First-principles data

Compound; Symmetry; Functional; Result; lab value
Ag3PO4 (trisilver phosphate); No. 218; DFT-HSE06; a-axis length 6.070 Å; a = 6.004 Å (diffraction structure determination)
K; Im-3m; AM05; a-axis length 5.293 Å; a = 5.31 Å (bcc, 293 K)
cubic perovskite calcium zirconium trioxide; -; HSEsol; a-axis length 4.077 Å; a = 4.02 Å (diffraction)
filled skutterudite LaFe4Sb12; -; DFT-HSE06; a-axis length 9.257 Å; a = 9.139 Å (filled skutterudite)
antifluorite dimagnesium germanide; -; r²SCAN+D4; a-axis length 6.347 Å; a = 6.384 Å (antifluorite)
BaHgSe2; No. 26; revTPSS; "a-axis length 4.414 Å; unit-cell parameter b 14.893 Å; unit-cell parameter c 7.634 Å"; a = 4.358, b = 14.881, c = 7.59 Å (153 K, diffraction, on the paper's own axes)
MnP-type platinum monogermanide; -; DFT-r2SCAN; "a-axis length 5.764 Å; unit-cell parameter b 3.719 Å; unit-cell parameter c 6.131 Å"; a = 5.732, b = 3.701, c = 6.088 Å (diffraction, on the paper's own axes)
monoclinic europium orthophosphate; -; RPBE; "a-axis length 6.504 Å; unit-cell parameter b 7.113 Å; unit-cell parameter c 8.268 Å; angle between the a and c axes 125.39 °"; b = 6.864 Å (powder X-ray diffraction, on the paper's own axes)
KSb5S8; No. 7; r²SCAN+rVV10; "a-axis length 8.183 Å; unit-cell parameter b 19.437 Å; unit-cell parameter c 12.074 Å; angle between the a and c axes 131.16 °"; -
Sc5Si3; No. 193; PBE0; "a-axis length 7.865 Å; unit-cell parameter c 5.815 Å"; a = 7.861, c = 5.812 Å (cell quoted from ICSD entry 23932)
Zn2SiO4; R-3; LAK; "a-axis length 14.028 Å; unit-cell parameter c 9.370 Å"; a = 13.92, c = 9.33 Å (R-3)
Os; P63/mmc; BLYP; "a-axis length 2.796 Å; unit-cell parameter c 4.401 Å"; a = 2.735, c = 4.319 Å (hexagonal, 298 K)
A15 Cr3Ga; No. 223; r²SCAN0; a-axis length 5.006 Å; a = 4.645 Å (Cr3Si type)
Tl2Te (thallous telluride); No. 15; DFT (LDA); "a-axis length 15.353 Å; unit-cell parameter b 8.748 Å; unit-cell parameter c 30.381 Å; angle between the a and c axes 100.64 °"; -
Sr3Cu2Sc2O5S2; No. 139; HSEsol; "a-axis length 4.034 Å; unit-cell parameter c 25.626 Å"; a = 4.07, c = 26.02 Å (powder X-ray diffraction)
spinel trisilicon tetranitride; -; revTPSS; a-axis length 7.754 Å; a = 7.8 Å (γ, powder, X-ray diffraction)